{"compound": "Ni2Al3", "space_group": "I4/mmm", "system": "+1.2% uniaxial strain along [100]", "method": "DFT (PBEsol)", "volume [Å³/atom]": 12.5}
{"compound": "C2N2O6S2", "space_group": "C2/c", "system": "at 6 GPa", "method": "r2SCAN+D3(BJ)", "volume [Å³/atom]": 10.5}
{"compound": "FeCo₃Pt", "space_group": "P2₁/m, No. 11", "method": "EAM (force field)", "volume [Å³/atom]": 11.7}
{"compound": "SbNO2Cl6", "space_group": "Cmmm", "method": "SevenNet-l3i5+D3(BJ) (machine-learned potential)", "volume [Å³/atom]": 24.1}
{"compound": "MgCd2ZnTe4", "space_group": "R3m", "system": "R3m order with 30% unlike pairs", "method": "PET-OMat-S (machine-learned potential)", "volume [Å³/atom]": 34.2}
{"compound": "Pd₂AuTe₆", "space_group": "P-31m, No. 162", "system": "-2.4% (0001) biaxial strain", "method": "DFT (r2SCAN)", "volume [Å³/atom]": 24.9}
{"compound": "C₆H₄BrNO₃", "space_group": "P2₁/c, No. 14", "system": "external pressure of 1 GPa", "method": "MACE-MPA-0+D3(BJ) (machine-learned potential)", "volume [Å³/atom]": 12.4, "lab value": "C6H4BrNO3 (P21/c) at ambient pressure: volume 12.58 Å³/atom (293 K, diffraction)"}
{"compound": "Li₂HgSiSTe₃", "space_group": "Cm, No. 8", "method": "DFT (PBEsol)", "volume [Å³/atom]": 27.0}
{"compound": "BaPdZn₃", "space_group": "Pm-3m, No. 221", "system": "external pressure of 4 GPa", "method": "hybrid DFT (HSE06)", "volume [Å³/atom]": 22.5}
{"compound": "CaCdPH", "space_group": "R-3m", "method": "DFT (r2SCAN)", "volume [Å³/atom]": 18.9}
{"compound": "MgZrPt", "space_group": "P-62m", "method": "SevenNet-l3i5 (machine-learned potential)", "volume [Å³/atom]": 19.2}
{"compound": "L12 PuAl₃", "method": "DFT (r2SCAN)", "remark": "not the ground state", "volume [Å³/atom]": 19.4}
{"compound": "AgSbAs", "space_group": "P2₁3, No. 198", "system": "external pressure of 1 GPa", "method": "PET-OMat-S (machine-learned potential)", "volume [Å³/atom]": 23.1}
{"compound": "FeSi", "space_group": "Pm-3m", "system": "-0.5% uniaxial strain along [001]", "method": "N12", "volume [Å³/atom]": 10.5}
{"compound": "Mo₂Ga₂C", "space_group": "P6₃/mmc, No. 194", "system": "under uniaxial strain of +1.6% in the [0001] direction", "method": "optPBE-vdW", "volume [Å³/atom]": 15.0}
{"compound": "YSb2O4Cl", "space_group": "P4/mmm", "method": "SevenNet-l3i5 (machine-learned potential)", "volume [Å³/atom]": 16.0}